Calculated properties

Compound & Space group & Case & Method & Volume [A^3/atom] & lab value \\
\hline
tetragonal Ba₄EuHf₄S₁₃ & I4/mmm, no. 139 & - & PBE+U & 25.7 & - \\
hexagonal close-packed zirconium & - & -3.6% isotropic strain within the (0001) plane & ADP (force field) & 22.4 & unstrained Zr (P63/mmc): volume = 23.28 Å³/atom (diffraction) \\